## monoclinic MoW2TaS8 (space group Cm, monoclinic), As_{S} (site 1 of 8), 1 of 32 replaced
HSE06+D3(BJ) results
DOS near EF (about ±0.4 eV): 0.252 states/eV per atom

## orthorhombic InAg6Sb (space group Pmm2, orthorhombic)
DFT-HSE06 results
DOS near EF (about ±0.4 eV): 0.228 states/eV per atom

## tetragonal RhIr2Cr (space group P4/mmm, tetragonal), neutral V_{Rh}, 32-atom supercell
BEEF-vdW results
DOS near EF (about ±0.4 eV): 0.962 states/eV per atom
DOS spin polarization near EF: 32.39 %
maximum site-projected spin moment: 1.911 Bohr magnetons

## tetragonal GaPt4Si (space group P4/mmm, tetragonal), neutral Si_{Pt}, 24-atom supercell
DFT-PBEsol results
DOS near EF (about ±0.4 eV): 0.348 states/eV per atom

## tetragonal GaY2Si2 (space group P4/mbm, tetragonal), Cu_{Ga}, 1 of 6 replaced
HISS results
DOS near EF (about ±0.4 eV): 0.268 states/eV per atom

## hexagonal Ga2Au3Ba (space group P6/mmm, hexagonal)
HISS results
DOS near EF (about ±0.4 eV): 0.388 states/eV per atom

## rhombohedral Cu3Ag7 (space group R-3m, rhombohedral), neutral V_{Cu} (6-fold site), 40-atom supercell
r2SCAN+D3(BJ)-ATM results
DOS near EF (about ±0.4 eV): 0.267 states/eV per atom

## monoclinic PtSn2NbSe8 (space group P2/m, monoclinic)
SCAN results
DOS near EF (about ±0.4 eV): 0.306 states/eV per atom

## Nb3In (space group Pm-3n), V substituting for Nb, 1 in 24
DFT-HSE06 results
DOS near EF (about ±0.4 eV): 1.047 states/eV per atom

## anti-CdI2-type Ta2C, Ge_{Ta}, 1 of 18 replaced
AM05 results
DOS near EF (about ±0.4 eV): 0.274 states/eV per atom

## rhombohedral PtTi3Se6 (space group R-3, rhombohedral), neutral O_{i}, 30-atom supercell
DFT-PBEsol results
remark: doubtful: the average over energy may be far from the value at the Fermi level itself, and can even change the other way
DOS near EF (about ±0.4 eV): 0.529 states/eV per atom

## cubic Al2Ti6N (space group Fm-3m, cubic), neutral V_{Al}, 36-atom supercell
r2SCAN+D3(BJ)-ATM results
DOS near EF (about ±0.4 eV): 1.020 states/eV per atom

## Ta2W3MoN6 (space group Cm)
r2SCAN+D3(BJ) results
DOS near EF (about ±0.4 eV): 0.451 states/eV per atom

## tetragonal Co2B (space group I4/mcm, tetragonal)
SOGGA11 results
DOS near EF (about ±0.4 eV): 1.139 states/eV per atom
DOS spin polarization near EF: -46.68 %
maximum site-projected spin moment: 0.924 Bohr magnetons
measured: ordered moment 0.764 μB (for Co, saturation magnetization)

## orthorhombic Cu2SrO3 (space group Cmmm, orthorhombic), F_{O} (3-fold site), 1 of 18 replaced
AM05 results
DOS near EF (about ±0.4 eV): 0.326 states/eV per atom

## RhPdCuAl (space group F-43m), neutral Rh vacancy, 32-atom cell
N12 results
DOS near EF (about ±0.4 eV): 0.298 states/eV per atom

## FeAl5Cd (space group Ama2)
DFT-r2SCAN results
DOS near EF (about ±0.4 eV): 0.317 states/eV per atom
E_mix (ref. FeAl6 and FeCd6, both Cmcm): 83.99 meV per atom

## monoclinic AlGa3N3As (space group Cm, monoclinic)
DFT-HSE06 results
DOS near EF (about ±0.4 eV): 0.020 states/eV per atom

## Ta2Mn3Ge (space group P63/mmc), neutral Ta vacancy, 36-atom cell
DFT-r2SCAN results
DOS near EF (about ±0.4 eV): 0.810 states/eV per atom
DOS spin polarization near EF: 3.63 %
M_tot per cell: 28.19 Bohr magnetons
maximum site-projected spin moment: 2.234 Bohr magnetons

## trigonal La3GeS2 (space group P-3m1, trigonal), Bi_{Ge}, 1 of 4 replaced
DFT-HSE06 results
DOS near EF (about ±0.4 eV): 0.320 states/eV per atom

## La3ScCo4Ge2Si2 (space group I4mm)
DFT-PBEsol results
remark: doubtful: it relaxed to a cell whose proportions differ from the given one's by over 8%
DOS near EF (about ±0.4 eV): 0.827 states/eV per atom
Hill shear modulus: 32.61 GPa
VRH Young's modulus: 84.62 GPa
highest Γ-point phonon frequency of the simulation cell: 366.2 cm⁻¹
E_mix (ref. La2Co2GeSi and Sc2Co2GeSi, both P4mm): 29.66 meV per atom
νH: 0.297

## tetragonal AlZn3Zr4 (space group P4/mmm, tetragonal)
DFT-HSE06 results
DOS near EF (about ±0.4 eV): 0.536 states/eV per atom

## L12 Ni3Fe (space group Pm-3m), Cr substituting for Ni, 1 in 24
DFT-PBEsol results
remark: doubtful
DOS near EF (about ±0.4 eV): 0.915 states/eV per atom
DOS spin polarization near EF: -53.02 %
M_tot per cell: 34 Bohr magnetons
maximum site-projected spin moment: 2.864 Bohr magnetons

## Ta4W3Mo4 (space group C2/m)
DFT-HSE06 results
DOS near EF (about ±0.4 eV): 0.444 states/eV per atom

## monoclinic GaTi3C (space group C2/m, monoclinic), Ta_{Ti} (next to 1 C), 1 of 18 replaced
DFT-r2SCAN results
DOS near EF (about ±0.4 eV): 0.664 states/eV per atom

## monoclinic FeAlY2I2 (space group Cm, monoclinic)
rev-vdW-DF2 results
DOS near EF (about ±0.4 eV): 0.734 states/eV per atom
DOS spin polarization near EF: -16.04 %
maximum site-projected spin moment: 0.616 Bohr magnetons
E_mix (ref. YAlI and YFeI, both P-3m1): 69.27 meV per atom

## Ti3Sn (space group Pm-3n), neutral Ti vacancy, 32-atom cell
DFT-HSE06 results
DOS near EF (about ±0.4 eV): 1.015 states/eV per atom

## B2 AlNi, Ir_{Ni}, 1 of 16 replaced
DFT-HSE06 results
DOS near EF (about ±0.4 eV): 0.291 states/eV per atom

## delafossite PdCoO2 (space group R-3m), As substituting for O, 1 in 14
DFT-HSE06 results
remark: doubtful
DOS near EF (about ±0.4 eV): 0.107 states/eV per atom

## tetragonal RhRu3Y2Si4 (space group P-4m2, tetragonal)
DFT-r2SCAN results
DOS near EF (about ±0.4 eV): 0.409 states/eV per atom

## tetragonal AlTa4S8 (space group I-4m2, tetragonal), neutral N_{i}, 26-atom supercell
DFT-HSE06 results
DOS near EF (about ±0.4 eV): 0.182 states/eV per atom

## rhombohedral NiTeO2 (space group R-3m, rhombohedral)
DFT-r2SCAN results
DOS near EF (about ±0.4 eV): 0.275 states/eV per atom
maximum site-projected spin moment: 1.621 Bohr magnetons